First-principles data

Ru(0001), with a full layer of H in fcc hollows by RPBE => E_vac − EF 4.83 eV
O/TiN(111) (1 ML in bulk-continuation N sites, 1/3 of the O present as OH) by r2SCAN on r2SCAN+rVV10 geometries (remark: an idealized termination) => E_vac − EF 3.48 eV
tantalum disilicide (TaSi₂) in P6₄22, No. 181, (101̄0) face, outer planes as cut: Si2/Ta/Si2/Si at depths of 0.0/0.7/1.3/2.0 Å by r2SCAN+rVV10//rev-vdW-DF2 (remark: not checked against measurements) => E_vac − EF 4.75 eV [expt.: TaSi2 (P6222): work function = 4.71 eV (298 K)]
hafnium monosilicide (HfSi) in Pnma, No. 62, (210) face, outer planes as cut: Si2/Hf2/Hf2/Si2 at depths of 0.0/0.2/0.7/0.8 Å, axes: 6.9 × 3.8 × 5.2 Å by optB88-vdW//rev-vdW-DF2 (remark: not checked against measurements) => E_vac − EF 4.37 eV
TiSi in Pnma, (100) surface, outer planes as cut: Si/Si/Ti/Ti at depths of 0.0/0.6/1.4/2.4 Å, axes: 6.5 × 3.6 × 5.0 Å by RPBE//rev-vdW-DF2 (remark: not checked against measurements) => E_vac − EF 4.85 eV
copper (Cu) in Fm3̄m, No. 225, (11 1̄ 1) facet, miscut from (100), without reconstruction by LDA on rescaled PBEsol geometries (remark: not checked against measurements) => E_vac − EF 4.86 eV
trimolybdenum silicide (Mo₃Si) in Pm3̄n, No. 223, (110) face, outer planes as cut: Mo2/Mo2/Mo2/Si2 at depths of 0.0/0.9/1.7/2.6 Å by RPBE//rev-vdW-DF2 (remark: not checked against measurements) => E_vac − EF 3.74 eV
scandium trialuminide (Al₃Sc), (223) face, L12 structure, unreconstructed, vicinal to (111), lowest-energy edge termination in PBEsol at midway chemical potentials, whose least coordinated atom is Sc with 7 neighbours, with 0.33 more Sc atoms per period than the crystal and its terraces would have by RPBE on rescaled PBEsol geometries (remark: not checked against measurements) => E_vac − EF 3.92 eV
nickel disilicide (NiSi₂), (110) face, fluorite structure, unreconstructed, terrace ending in a whole Si-Ni-Si layer, vicinal to (111), second lowest-energy edge termination in PBEsol at midway chemical potentials, whose least coordinated atom is Ni with 4 neighbours, with 1 fewer Si atom per period than the crystal and its terraces would have by RPBE on rescaled PBEsol geometries (remark: not checked against measurements) => E_vac − EF 4.45 eV
bare ZrN(100) by rev-vdW-DF2 (remark: the program warned about an electronic state) => E_vac − EF 2.72 eV
nickel monoaluminide (NiAl) in Pm3̄m, No. 221, (4 3 1̄) facet, miscut from (110), without reconstruction by DFT-PBEsol (remark: not checked against measurements) => E_vac − EF 4.67 eV
molybdenum disilicide (MoSi₂), (210) face, C11b structure, unreconstructed, vicinal to (110) by DFT-PBEsol (remark: not checked against measurements) => E_vac − EF 4.64 eV
zirconium disilicide (ZrSi₂) in Cmcm, No. 63, (110) face, outer planes as cut: Si/Si/Si/Si at depths of 0.0/0.7/1.1/1.8 Å, axes: 3.7 × 14.8 × 3.7 Å by RPBE//rev-vdW-DF2 (remark: not checked against measurements) => E_vac − EF 4.76 eV [expt.: ZrSi2 (Cmcm): work function = 4.1 eV]
rhodium silicide (RhSi) in Pnma, No. 62, (001) face, outer planes as cut: Si/Si/Rh/Rh at depths of 0.0/0.7/1.7/2.3 Å, axes: 5.6 × 3.1 × 6.4 Å by optB88-vdW//rev-vdW-DF2 (remark: not checked against measurements) => E_vac − EF 4.88 eV
Rh₂Si (101) in Pnma, No. 62, outer planes as cut: Si/Rh/Rh/Rh at depths of 0.0/0.2/0.5/0.7 Å, number 1 by rising energy of 2 such terminations, which differ deeper down, axes: 5.5 × 3.9 × 7.4 Å by optB88-vdW//rev-vdW-DF2 (remark: not checked against measurements) => E_vac − EF 5.03 eV
aluminum (Al) in Fm3̄m, No. 225, (243) face, miscut from (111), without reconstruction by r2SCAN+rVV10 on rescaled PBEsol geometries (remark: not checked against measurements) => E_vac − EF 4.24 eV [expt.: Al (fcc, Fm-3m): work function = 4.08 eV]
cobalt disilicide (CoSi₂), (553) face, unreconstructed fluorite lattice, miscut from (111), terraces capped by a whole Si-Co-Si triple layer, second most favourable edge in PBEsol with chemical potentials halfway between their limits, 4-coordinate Si as the most undercoordinated atom, 1 additional Si atom per repeat compared with the bulk and terraces by r2SCAN+rVV10 on rescaled PBEsol geometries (remark: not checked against measurements) => E_vac − EF 5.28 eV
zirconium trialuminide (ZrAl₃) in I4/mmm, No. 139, (103) face, outer planes as cut: Al/Al/Al/Al at depths of 0.0/0.4/0.8/1.2 Å, number 2 by rising energy of 2 such terminations, which differ deeper down, axes: 4.0 × 4.0 × 17.3 Å by rev-vdW-DF2 (remark: not checked against measurements) => E_vac − EF 4.25 eV [expt.: ZrAl3 (phase not stated): work function = 3.31 eV (1400 K, approximate)]
palladium silicide (Pd₂Si) in P6̄2m, No. 189, (101̄1) face, outer planes as cut: Pd/Pd/Pd/Pd at depths of 0.0/0.3/0.6/1.1 Å by RPBE//rev-vdW-DF2 (remark: not checked against measurements) => E_vac − EF 4.39 eV [expt.: Pd2Si (P-62m): work function = 5.1 eV]
molybdenum (Mo) in Im3̄m, No. 229, (311) face, miscut from (211), without reconstruction by RPBE on rescaled PBEsol geometries (remark: not checked against measurements) => E_vac − EF 3.72 eV [expt.: Mo (bcc, Im-3m): work function = 4.3 eV (polycrystal)]
niobium disilicide (NbSi₂) in P6₄22, No. 181, (101̄0) face, outer planes as cut: Si2/Si/Nb2/Si at depths of 0.0/0.7/1.4/2.2 Å by r2SCAN+rVV10//rev-vdW-DF2 (remark: not checked against measurements) => E_vac − EF 4.50 eV [expt.: NbSi2 (P6222): work function = 4.2 eV]
WAl₅ (101̄2) in P6₃22, No. 182, outer planes as cut: Al2/Al2/Al2/AlW at depths of 0.0/0.5/1.0/1.5 Å by r2SCAN+rVV10//rev-vdW-DF2 (remark: not checked against measurements) => E_vac − EF 4.63 eV
(0001) surface of cobalt covered by one quarter of a monolayer of iodine by r2SCAN+rVV10 (remark: the added element's arrangement is assumed) => E_vac − EF 4.54 eV
NbAl3 in I4/mmm, (101) surface, outer planes as cut: Al/Nb/Al/Al at depths of 0.0/0.9/1.8/2.6 Å, axes: 3.8 × 3.8 × 8.6 Å by rev-vdW-DF2 (remark: not checked against measurements) => E_vac − EF 4.52 eV
Ta(110) under 1.5% of biaxial tension by RPBE => E_vac − EF 4.60 eV
titanium trialuminide (Al₃Ti) in I4/mmm, No. 139, (101) face, outer planes as cut: Al/Al/Ti/Al at depths of 0.0/0.9/1.8/2.6 Å, axes: 3.8 × 3.8 × 8.6 Å by r2SCAN+rVV10//rev-vdW-DF2 (remark: not checked against measurements) => E_vac − EF 4.06 eV
CuAl (100) in C2/m, No. 12, outer planes as cut: Al/Cu/Cu/Al at depths of 0.0/0.9/1.0/1.9 Å, axes: 12.1 × 4.1 × 6.9 Å by rev-vdW-DF2 (remark: not checked against measurements) => E_vac − EF 4.30 eV
Ir(111) with 25% of its top-layer atoms replaced by Au by RPBE (remark: the added element's arrangement is assumed) => E_vac − EF 5.28 eV
iridium monosilicide (IrSi) in Pnma, No. 62, (102) face, outer planes as cut: Si/Ir/Si/Ir at depths of 0.0/0.1/0.4/1.0 Å, axes: 5.6 × 3.3 × 6.3 Å by r2SCAN+rVV10//rev-vdW-DF2 (remark: not checked against measurements) => E_vac − EF 5.14 eV [expt.: IrSi (Pnma): work function = 5.08 eV (photoemission in UHV)]
tantalum trialuminide (Al₃Ta) in I4/mmm, No. 139, (213) face, outer planes as cut: Ta/Al/Al/Al at depths of 0.0/0.4/0.7/1.1 Å, axes: 3.8 × 3.8 × 8.6 Å by r2SCAN+rVV10//rev-vdW-DF2 (remark: not checked against measurements) => E_vac − EF 3.96 eV [expt.: Al3Ta (phase not stated): work function = 3 eV (1500 K, approximate)]
dinickel silicide (Ni₂Si) in Pnma, No. 62, (111) face, outer planes as cut: Ni/Ni/Si/Si at depths of 0.0/0.2/0.7/0.9 Å, axes: 5.0 × 3.7 × 7.0 Å by rev-vdW-DF2 (remark: not checked against measurements) => E_vac − EF 4.91 eV [expt.: Ni2Si (Pnma): work function = 4.94 eV]
rhodium (Rh) in Fm3̄m, No. 225, (3 1̄ 1) facet, miscut from (100), without reconstruction by RPBE on rescaled PBEsol geometries (remark: not checked against measurements) => E_vac − EF 4.61 eV